Computed values

compound & symmetry & observed & functional & result \\
\hline
orthorhombic SrHfO$_{3}$ & Pnma & SrHfO3 (Pnma): band gap 6.1 eV (film, spectroscopic ellipsometry) & HSE06 & calculated E$_{g}$^dir 5.88 eV \\
Mg3ZnS4 & P-43m & - & derived from AMSET without the carriers' screening of phonons (r2SCAN's bands fitted to HSE06's, with spin-orbit coupling), and from the phonons' Boltzmann equation (r2SCAN+rVV10) & maximum n-type thermoelectric figure of merit at 900 K (κ$_{L}$ scaled from 300 K) 0.059 \\
AlTi$_{2}$O$_{5}$ & Cmcm & - & r2SCANh & E$_{f}$ -3.28 eV/atom \\
ScCr$_{2}$SbO$_{8}$ & Cm & - & r2SCAN+U & net magnetic moment μ 0.00 μB/atom \\